Computed values

With r²SCAN, we obtain for Mg$_2$ZrS$_3$O (Cm, no. 8) a lattice constant a of 14.32 Å, a lattice constant b of 3.639 Å, a lattice constant c of 5.784 Å, a density of 2.805 g/cm³, a mean distance to the nearest neighbour of 2.240 Å and a β of the conventional cell of 98.05 °. Measurements on Mg2FeH6 (Fm-3m) at ambient pressure find a = 6.43 Å (diffraction) and a density of 2.72 g/cm³. Calculations on magnesium iron hydride (Fm$\bar{3}$m, no. 225) (external pressure of 5 GPa) with GGA-PBEsol yield a lattice constant a of 6.224 Å, a density of 3.044 g/cm³, a mean distance to the nearest neighbour of 1.690 Å, a shortest distance from H to its first shell of neighbours of 1.544 Å, a longest distance from H to its first shell of neighbours of 1.544 Å and a change in volume of -5.198 %. With r²SCAN, we obtain for Nb3Rh (Fm-3m) a lattice constant a of 6.442 Å, a density of 9.481 g/cm³ and a mean distance to the nearest neighbour of 2.790 Å. Experiment gives BaO (rock salt, Fm-3m) a density of 5.992 g/cm³ (298 K, X-ray density). With r²SCAN, we obtain for barium oxide (F$\bar{4}$3m, no. 216) a lattice constant a of 5.923 Å, a density of 4.902 g/cm³ and a mean distance to the nearest neighbour of 2.565 Å. With r²SCAN, we obtain for HfNbMn$_2$ (P4/mmm, no. 123) a lattice constant a of 3.094 Å, a lattice constant c of 6.220 Å, a density of 10.63 g/cm³ and a mean distance to the nearest neighbour of 2.663 Å. Calculations on PdNi2Al3 (P4/mmm) with r²SCAN yield a lattice constant a of 2.905 Å, a lattice constant c of 8.942 Å, a density of 6.707 g/cm³ and a mean distance to the nearest neighbour of 2.514 Å. Calculations on TaVMoRu (P4mm) with r²SCAN yield a lattice constant a of 3.109 Å, a lattice constant c of 6.227 Å, a density of 11.83 g/cm³ and a mean distance to the nearest neighbour of 2.663 Å. With HSE, we obtain for MgCd2Hg2Se5 (I-4m2) (-3.6% uniaxial strain along [110]) a lattice constant a of 4.287 Å, a lattice constant c of 30.99 Å, a density of 6.101 g/cm³, a mean distance to the nearest neighbour of 2.636 Å, a shortest distance from Se to its first shell of neighbours of 2.584 Å and a longest distance from Se to its first shell of neighbours of 2.667 Å. Measurements on As2Te3 (C2/m) find a = 14.4 Å (300 K, on the paper's own axes). Measurements on unstrained As2Te3 (monoclinic, C2/m) find a density of 6 g/cm³ (single crystal, 293 K). Calculations on monoclinic arsenic telluride (uniaxial strain ∥ [001]: -1.5%) with r²SCAN+D3(BJ) yield a lattice constant a of 14.61 Å, a lattice constant b of 4.035 Å, a lattice constant c of 9.821 Å, a density of 6.135 g/cm³, a mean distance to the nearest neighbour of 2.707 Å and a shortest distance from Te to its first shell of neighbours of 2.640 Å. Calculations on GaAl$_3$BP$_5$ (R3m, no. 160) with r²SCAN yield a lattice constant a of 3.750 Å, a lattice constant c of 46.23 Å, a density of 2.799 g/cm³, a mean distance to the nearest neighbour of 2.245 Å, a shortest distance from P to its first shell of neighbours of 1.958 Å and a longest distance from P to its first shell of neighbours of 2.372 Å. Calculations on InB3As4 (P-4m2) with GGA-PBEsol yield a lattice constant a of 3.533 Å, a lattice constant c of 10.59 Å, a density of 5.614 g/cm³ and a mean distance to the nearest neighbour of 2.159 Å. Calculations on ScSb$_3$Se$_6$ (R3m, no. 160) with r²SCAN+D3(BJ) yield a lattice constant a of 3.979 Å, a lattice constant c of 57.63 Å, a density of 5.574 g/cm³ and a mean distance to the nearest neighbour of 2.770 Å. With r²SCAN+D3(BJ), we obtain for HfZr$_2$S$_2$Se$_4$ (P3m1, no. 156) ((0001) biaxial strain, ε = -0.75%) a lattice constant a of 3.707 Å, a lattice constant c of 18.30 Å, a density of 5.652 g/cm³, a mean distance to the nearest neighbour of 2.619 Å, a shortest distance from Hf to its first shell of neighbours of 2.544 Å and a longest distance from Hf to its first shell of neighbours of 2.671 Å. Calculations on MgZn$_2$In$_2$Se$_6$ (P1, no. 1) ((100) biaxial strain, ε = -1%) with HSE yield a lattice constant a of 7.139 Å, a lattice constant b of 7.052 Å, a lattice constant c of 7.753 Å, a density of 4.893 g/cm³, a mean distance to the nearest neighbour of 2.495 Å and a shortest distance from Zn to its first shell of neighbours of 2.390 Å. When FeC2N2S2 (C2/m) is measured, a = 10.63, b = 3.742, c = 6.168 Å (10 K, neutron powder diffraction, on the paper's own axes). Calculations on FeC$_2$N$_2$S$_2$ (C2/m, no. 12) (uniaxial strain ∥ [100]: -1.5%) with r²SCAN+rVV10 (remark: not the ground state) yield a lattice constant a of 10.39 Å, a lattice constant b of 3.704 Å, a lattice constant c of 6.146 Å, a density of 2.499 g/cm³, a mean distance to the nearest neighbour of 1.419 Å and a shortest distance from S to its first shell of neighbours of 1.638 Å. Calculations on In$_2$CuGa$_3$O$_6$ (C2/m, no. 12) ((001) biaxial strain, ε = -1.5%) with r²SCAN yield a lattice constant a of 5.073 Å, a lattice constant b of 8.761 Å, a lattice constant c of 6.606 Å, a density of 6.997 g/cm³, a mean distance to the nearest neighbour of 2.008 Å and a shortest distance from O to its first shell of neighbours of 1.935 Å. With r²SCAN, we obtain for AgIn$_2$NiBiSb (C2, no. 5) a lattice constant a of 5.634 Å, a lattice constant b of 9.934 Å, a lattice constant c of 5.427 Å, a density of 9.146 g/cm³, a mean distance to the nearest neighbour of 2.864 Å and a β of the conventional cell of 119.7 °. Calculations on SrPb3S4 (R-3m) with r²SCAN yield a lattice constant a of 4.241 Å, a lattice constant c of 41.57 Å, a density of 6.443 g/cm³ and a mean distance to the nearest neighbour of 2.994 Å. With r²SCAN, we obtain for Ti$_6$C$_5$ (C2/m, no. 12) a lattice constant a of 5.318 Å, a lattice constant b of 9.181 Å, a lattice constant c of 5.312 Å, a density of 4.721 g/cm³, a mean distance to the nearest neighbour of 2.082 Å and a β of the conventional cell of 109.6 °. As measured, FeGe2 (I4/mcm) has a = 5.899 Å (CuAl2 type) and a density of 7.7 g/cm³ (tetragonal). With r²SCAN, we obtain for iron digermanide (I4/mcm, no. 140) a lattice constant a of 5.927 Å, a lattice constant c of 4.909 Å, a density of 7.745 g/cm³, a mean distance to the nearest neighbour of 2.523 Å, a shortest distance from Fe to its first shell of neighbours of 2.455 Å and a longest distance from Fe to its first shell of neighbours of 2.557 Å. With HSE, we obtain for Ge$_3$Si$_7$ (Imm2, no. 44) (uniaxial strain ∥ [010]: -0.5%) a lattice constant a of 3.894 Å, a lattice constant b of 3.875 Å, a lattice constant c of 27.58 Å, a density of 3.307 g/cm³, a mean distance to the nearest neighbour of 2.374 Å and a shortest distance from Ge to its first shell of neighbours of 2.387 Å. As measured, AgAlTe2 (I-42d) at ambient pressure has a = 6.29, c = 11.83 Å (experiment). With r²SCAN, we obtain for chalcopyrite silver aluminum telluride (external pressure of 2 GPa) a lattice constant a of 6.292 Å, a lattice constant c of 11.93 Å, a density of 5.484 g/cm³, a mean distance to the nearest neighbour of 2.643 Å, a shortest distance from Ag to its first shell of neighbours of 2.755 Å and a longest distance from Ag to its first shell of neighbours of 2.755 Å. With r²SCAN, we obtain for Ti4Bi2Sb5As (Amm2) (+1.2% biaxial strain in the (010) plane) a lattice constant a of 5.911 Å, a lattice constant b of 9.409 Å, a lattice constant c of 9.539 Å, a density of 8.095 g/cm³, a mean distance to the nearest neighbour of 2.873 Å and a shortest distance from Bi to its first shell of neighbours of 2.854 Å. With r²SCAN, we obtain for CrPd$_4$ (I4/m, no. 87) (remark: not the ground state) a lattice constant a of 6.156 Å, a lattice constant c of 3.914 Å, a density of 10.69 g/cm³ and a mean distance to the nearest neighbour of 2.740 Å. With rVV10, we obtain for GaTeH (P-1) a lattice constant a of 4.177 Å, a lattice constant b of 4.178 Å, a lattice constant c of 10.10 Å, a density of 4.314 g/cm³ and a mean distance to the nearest neighbour of 1.979 Å. With r²SCAN, we obtain for Ag$_5$Au (Pmmm, no. 47) (remark: doubtful: the k-mesh, or the interpolation on it, may be too coarse) a lattice constant a of 2.897 Å, a lattice constant b of 4.136 Å and a lattice constant c of 8.665 Å. With r²SCAN, we obtain for L11 PdAg a lattice constant a of 2.823 Å, a lattice constant c of 13.86 Å, a density of 11.15 g/cm³, a mean distance to the nearest neighbour of 2.823 Å and a mean distance from Ag to its 12 nearest neighbours of 2.825 Å. Calculations on AuSnSb$_2$ (Cmmm, no. 65) with GGA-PBEsol yield a lattice constant a of 5.883 Å, a lattice constant b of 8.251 Å, a lattice constant c of 4.156 Å, a density of 9.206 g/cm³, a mean distance to the nearest neighbour of 2.811 Å and a shortest distance from Au to its first shell of neighbours of 2.767 Å. Calculations on Mg$_2$In$_3$ (R$\bar{3}$m, no. 166) with GGA-PBEsol yield a lattice constant a of 3.363 Å, a lattice constant c of 35.88 Å, a density of 5.573 g/cm³ and a mean distance to the nearest neighbour of 3.064 Å. Calculations on CsRbHCl (R3m, no. 160) ((0001) biaxial strain, ε = +0.8%) with HSE yield a lattice constant a of 4.664 Å, a lattice constant c of 22.76 Å, a density of 2.960 g/cm³, a mean distance to the nearest neighbour of 3.223 Å, a shortest distance from Rb to its first shell of neighbours of 3.167 Å and a longest distance from Rb to its first shell of neighbours of 3.310 Å. Calculations on HfZrN$_2$O (I4mm, no. 107) with r²SCAN yield a lattice constant a of 4.001 Å, a lattice constant c of 10.95 Å, a density of 5.940 g/cm³, a mean distance to the nearest neighbour of 2.026 Å, a shortest distance from O to its first shell of neighbours of 1.943 Å and a longest distance from O to its first shell of neighbours of 1.962 Å. Calculations on Ta$_8$Si$_3$C (P422, no. 89) with r²SCAN yield a lattice constant a of 6.023 Å, a lattice constant c of 5.047 Å, a density of 14.00 g/cm³ and a mean distance to the nearest neighbour of 2.505 Å.